Computed values

ScRhTe (F$\bar{4}$3m), nickel-for-rhodium substitution, 1 in 8 / hybrid DFT (HSE06) (remark: doubtful: it includes the strain energy of another functional's geometry) / ΔE$_{sub}$ 2.0 eV
tungsten diboride (R$\bar{3}$m) / DFT (PBEsol) / average volume per atom 9 Å³/atom; vs experiment: WB2 (P6/mmm): volume = 8.03 Å³/atom (diffraction)